Formula & Symmetry & Case & experiment & Functional & Remark & Result \\
\hline
Ga2NP & P3m1 & -1% biaxial strain in the (0001) plane & - & PBE & - & volume per atom 15.9 Å³ per atom \\
Hf$_{2}$Zr$_{2}$C$_{3}$N & R-3m, #166 & (0001) plane strained biaxially by -3.6%, remaining dimensions unchanged & - & LAK & - & average DOS within approximately ±0.2 eV of the Fermi level 0.144 states/eV per atom \\
ordered Cd$_{0.5}$Hg$_{0.5}$Te & P-4m2, #115 & under uniaxial strain of -1% in the [100] direction & - & PBEsol & - & minimum optical phonon frequency ω$_{min}$ at the Γ point (imaginary modes negative) 25.09 cm^-1 \\
Al$_{2}$NAs & P3m1, #156 & - & - & PBEsol & - & crystallographic density D$_{x}$ 3.726 g/cc; mean nearest-neighbor separation 2.050 Å; lattice constant a 3.517 Å; lattice parameter c 5.945 Å; d$_{avg}$ (Al site to first-shell neighbours) 2.032 Å \\
TiNb & Pmmn, #59 & - & - & PBE & - & average DOS within approximately ±0.2 eV of the Fermi level 1.136 states/eV per atom \\
Mg2Cd4ZnHgTe8 & Imm2 & +1% biaxial strain in the (001) plane & - & PBE & - & longest center-to-vertex distance in the Te coordination polyhedron 2.887 Å; strain along the (001) plane normal -1.284 % \\
Tl$_{3}$BiSe$_{3}$ & R3m, #160 & - & - & SevenNet-l3i5 (machine-learned potential) & without LO-TO splitting & highest optical phonon frequency at Γ 173 cm^-1 \\
Pt$_{3}$Cu$_{4}$Al$_{5}$ & Cmm2, #35 & - & - & PBE & - & average DOS within approximately ±0.4 eV of the Fermi level 0.326 states/eV per atom \\
ordered Ta$_{0.5}$Nb$_{0.5}$N & P-6, #174 & (0001) in-plane biaxial strain of +1.5% & - & PBEsol & doubtful & average DOS within approximately ±0.4 eV of the Fermi level 0.132 states/eV per atom \\
YInGa$_{4}$N$_{6}$ & Cm, #8 & - & - & PET-MAD-S 1.6+D3(BJ) (machine-learned potential) & - & G$_{VRH}$ 75.36 GPa; E$_{Hill}$ 196.9 GPa; ν$_{VRH}$ 0.306; polycrystalline longitudinal sound velocity 6.633 km/s; isotropic aggregate V$_{S}$ 3.505 km/s; elastic-constant Debye temperature T$_{D}$ 498.9 K \\
CdPbTe$_{2}$ & P3m1, #156 & - & - & optB88-vdW & - & directionally averaged hole effective mass (harmonic mean) 0.685 m₀ \\
Ni3Si & Pm-3m & - & Young's modulus 139.3 GPa & MACE-MPA-0 (machine-learned potential) & - & G$_{VRH}$ 96.77 GPa; E$_{Hill}$ 251.7 GPa; elastic tensor component C$_{11}$ 292.1 GPa; elastic tensor component C$_{12}$ 169.1 GPa; elastic tensor component C$_{44}$ 131.2 GPa \\
MnBiS$_{2}$Cl & C2/m, #12 & (001) in-plane biaxial strain of +3% & - & PBEsol & - & m$_{e}$* 0.57 m₀ \\
Sr$_{2}$TiSnO$_{6}$ & P4/mmm, #123 & - & - & rigid-ion Morse (force field) & - & volume per atom 12.8 Å³ per atom \\
ordered W$_{0.5}$Mo$_{0.5}$Te$_{2}$ & P-6m2, #187 & - & - & HSEsol & - & calculated band-gap energy 1.15 eV \\
SnO & - & free-standing 2D crystal, biaxially strained in plane by +1.6% & - & PBEsol & without LO-TO splitting & highest optical phonon frequency at Γ 585 cm^-1 \\
SiMoO5 & Amm2 & - & - & LDA & doubtful: it includes the strain energy of another functional's geometry & ΔE$_{f}$ -2.38 eV per atom \\
LiH2N & P42/ncm & - & - & r2SCAN+D3(BJ) & doubtful: it includes the strain energy of another functional's geometry & energy per atom referenced to the I-4 structure 25.97 meV atom⁻¹ \\
ordered TiSi$_{0.5}$Ge$_{0.5}$ & Pmma, #51 & (100) in-plane biaxial strain of +4.5% & - & PET-MAD-S 1.6 (machine-learned potential) & doubtful: it relaxed to a cell whose proportions differ from the given one's by over 8% & E$_{strain}$ 9.417 meV atom⁻¹; mean in-plane stress (negative in compression) 1.773 GPa \\
Ir$_{2}$GaAs & P-6m2, #187 & - & - & PBE & - & ΔE$_{f}$ -0.18 eV per atom \\
SnWO5 & I4mm & - & - & PET-MAD-S 1.6 (machine-learned potential) & - & minimum optical phonon frequency ω$_{min}$ at the Γ point (imaginary modes negative) -157.5 cm^-1 \\
CdZnCl$_{2}$Br$_{2}$ & Cm, #8 & (100) in-plane biaxial strain of +1% & - & r2SCAN+D3(BJ) & - & calculated min. direct gap 3.934 eV \\
InS & R3m, #160 & - & - & LDA & - & minimum optical phonon frequency ω$_{min}$ at the Γ point (imaginary modes negative) 46.65 cm^-1 \\
zinc-blende GaAs & F-43m & -1% uniaxial strain along [111] & unstrained GaAs (F-43m): volume 22.59 Å³/atom (diffraction) & bond-order (force field) & - & volume per atom 22.6 Å³ per atom \\